Calculated properties

V₅Ru (Cmmm) by r²SCAN -> E_f -0.26 eV/atom
lanthanum iron oxide (LaFeO₃) (Pm3̄m) by LDA -> E_f -2.78 eV/atom [experiment: LaFeO3 (Pnma): formation enthalpy = -1374 kJ/mol (298 K)]
HfRh₂P₂ (P3̄m1) by PBEsol -> E_f -1.03 eV/atom
ordered PtTe₀.₅Se₀.₅S (P3m1), 2 + 2 superlattice by rev-vdW-DF2 -> E_f -0.39 eV/atom
NbCu2 (Fd-3m) by TM (remark: doubtful: it includes the strain energy of another functional's geometry) -> E_f 0.10 eV/atom
NiSnSb₂ (P3m1) by r²SCAN -> E_f 0.10 eV/atom
Pt₅Cd (Cmmm) by r²SCAN -> E_f -0.16 eV/atom
ordered GaTe₀.₅S₀.₅ (P6₃mc) by r2SCAN+D3(BJ) -> E_f -0.54 eV/atom